Computed values

In the lab, NaVS2 (R3m) shows a volume of 16.98 Å³/atom (diffraction). With GGA-PBE, we obtain for O3-NaVS2 (R-3m) a volume per atom of 18.2 A^3/atom.

Calculations on Mg₂AsI (R3m) (-3% biaxial strain in the (0001) plane) with PET-OMAD-S (machine-learned potential) yield a volume per atom of 30.1 A^3/atom.

With PBEsol+D3(BJ), we obtain for LiCuO (I4/mmm) (+2.25% shear strain between [110] and [001]) a harmonic mean of the directional hole effective masses of 2.585 m_e, an E(ε) − E(0) of 0.401 meV per atom and a shearing stress (τ) of 0.500 GPa.

Calculations on ordered HgSe₀.₅Te₀.₅ (P4̄m2) (on the lattice of Cd2SeTe) with GGA-PBE (remark: without LO-TO splitting) yield a highest Γ-point phonon frequency of 142 cm⁻¹.

With GGA-PBEsol, we obtain for ordered Ge₂.₅Si₀.₅N₄ (I4̄) a me* of 0.26 m_e.

With revPBE, we obtain for CuNi (Pm3̄m) (remark: doubtful) an average DOS within approximately ±0.2 eV of the Fermi level of 1.207 states/eV per atom and a spin polarization near the Fermi level of -56.01 %.

With GGA-PBE, we obtain for Li2CdSiSe4 (I-4) a me* of 0.26 m_e.

With GGA-PBE, we obtain for ScYO₃ (P6₃/mmc) (+1.2% biaxial strain in the (10-10) plane) a volume per atom of 13.9 A^3/atom.